First-principles data

We ran RPBE on Pb2(VO)3(SeO3)5 [Pnma] (remark: it relaxed far from the starting structure) and found that its volume is 17.1 Å^3/atom. Experimentally, Pb2(VO)3(SeO3)5 (Pnma) has a volume of 14.74 Å³/atom (293 K, diffraction).
When tetragonal La2O2Te [I4/mmm, tetragonal] is calculated with revPBE+D3, the volume is 21.7 Å^3/atom. Experimentally, it has a volume of 22.13 Å³/atom (diffraction).
We ran DFT (PBEsol) on rock-salt AgF [Fm-3m, cubic] and found that its volume is 14.6 Å^3/atom. As measured, it has a volume of 14.89 Å³/atom (diffraction).
When L12 TaRh3 [Pm-3m, cubic] is calculated with MS2, the volume is 14.2 Å^3/atom. In experiments on TaRh3 (Pm-3m), the volume is 14.38 Å³/atom (diffraction).
When half-Heusler GdPdBi is calculated with vdW-DF-cx, the volume is 24.8 Å^3/atom.
We ran r²SCANh on gamma-CsPbI3 [Pnma] and found that its volume is 48.7 Å^3/atom. When it is measured, the volume is 44.51 Å³/atom (295 K, diffraction).
When tetragonal Ag3CuS2 [I41/amd, tetragonal] is calculated with B3LYP, the volume is 22.2 Å^3/atom. When it is measured, the volume is 18.41 Å³/atom (diffraction).
We ran SCAN on monoclinic GaBr3 [P21/c, monoclinic] and found that its volume is 33.8 Å^3/atom. Experiment gives it a volume of 32.76 Å³/atom (diffraction).
We ran HSEsol on chalcopyrite CdSiAs2 [I-42d] and found that its volume is 23.3 Å^3/atom.
When α-Na2MoO4 is calculated with PET-MAD (a learned potential that was trained on r²SCAN), at its own relaxed structure and not DFT's, the volume is 13.2 Å^3/atom. In experiments on it, the volume is 13.50 Å³/atom (298 K, diffraction).
We ran r²SCAN0 on kotoite-type Ni3(BO3)2 and found that its volume is 9.0 Å^3/atom. In experiments on it, the volume is 9.07 Å³/atom (diffraction).
We ran rVV10 on L12 ThRh3 and found that its volume is 18.2 Å^3/atom. As measured, it has a volume of 17.73 Å³/atom (diffraction).
We ran rVV10 on orthorhombic AgNbO3 [Pbcm, orthorhombic] and found that its volume is 12.6 Å^3/atom. In experiments on it, the volume is 12.15 Å³/atom (292 K, diffraction).
We ran DFT (PBE) on hexagonal Pr3Ga3Ge2O10S3 [P-62c, hexagonal] and found that its volume is 16.1 Å^3/atom.
When cubic CsPbCl3 is calculated with HSE06+D3, the volume is 35.6 Å^3/atom. In experiments on CsPbCl3 (Pm-3m), the volume is 35.22 Å³/atom (diffraction).
When PbCl2-type ThS2 [Pnma] is calculated with BLYP, the volume is 24.1 Å^3/atom. Experimentally, it has a volume of 22.29 Å³/atom (diffraction).
When tetragonal PdSn2 [I41/acd, tetragonal] is calculated with MS2, the volume is 21.9 Å^3/atom. In the lab, it shows a volume of 21.37 Å³/atom (diffraction).
We ran r2SCAN meta-GGA on CoSn-type RhPb and found that its volume is 21.0 Å^3/atom. Experiment gives RhPb (P6/mmm) a volume of 20.61 Å³/atom (diffraction).
When Ta4AlC3 MAX phase is calculated with OFR2, the volume is 12.7 Å^3/atom. As measured, it has a volume of 12.64 Å³/atom (293 K, diffraction).
We ran r²SCAN+D4 on cubic SrTiO3 [Pm-3m, cubic] and found that its volume is 11.9 Å^3/atom. Experiment gives SrTiO3 (Pm-3m) a volume of 11.91 Å³/atom (diffraction).
We ran r²SCAN+U on calcite-type CoCO3 and found that its volume is 9.4 Å^3/atom. In experiments on it, the volume is 9.37 Å³/atom (diffraction).
We ran r2SCAN meta-GGA on CsCl-type RhAl and found that its volume is 13.2 Å^3/atom.
When hexagonal Sc5Sn3 [P63/mcm, hexagonal] is calculated with DFT (PBE), the volume is 23.6 Å^3/atom. When it is measured, the volume is 22.85 Å³/atom (diffraction).
When NdIr2 [Fd-3m] is calculated with B3LYP, the volume is 19.3 Å^3/atom. As measured, NdIr2 (Fd-3m) has a volume of 18.33 Å³/atom (diffraction).
When rock-salt LiCl [Fm-3m, cubic] is calculated with r²SCAN0, the volume is 16.5 Å^3/atom. Experiment gives it a volume of 17.00 Å³/atom (diffraction).
When TlGaTe2 [I4/mcm] is calculated with r²SCAN+D3, the volume is 30.8 Å^3/atom. Experimentally, TlGaTe2 (I4/mcm) has a volume of 30.48 Å³/atom (diffraction).
We ran PBE0 on monoclinic Gd(NO3)(OH)2 [P21, monoclinic] and found that its volume is 10.3 Å^3/atom. Measurements on it find a volume of 10.11 Å³/atom (296 K, diffraction).
We ran PET-OMat (a learned potential that was trained on PBE), at its own relaxed structure and not DFT's on hexagonal VCo3 [P63/mmc, hexagonal] and found that its volume is 10.9 Å^3/atom. Experimentally, VCo3 (P6/mmm) has a volume of 11.21 Å³/atom (diffraction).
When Fe2P-type Pt2Ge is calculated with PBE+D3, the volume is 15.3 Å^3/atom.
When C14 ScMn2 is calculated with MS2, the volume is 15.3 Å^3/atom.
When monoclinic InSb2S4Cl [C2/m, monoclinic] is calculated with MS2, the volume is 24.9 Å^3/atom. Experiment gives it a volume of 24.32 Å³/atom (293 K, diffraction).
When orthorhombic K4Nb2S11 [Pca21, orthorhombic] is calculated with HSEsol, the volume is 25.7 Å^3/atom. Measurements on K4Nb2S11 (Pca21) find a volume of 25.87 Å³/atom (293 K, diffraction).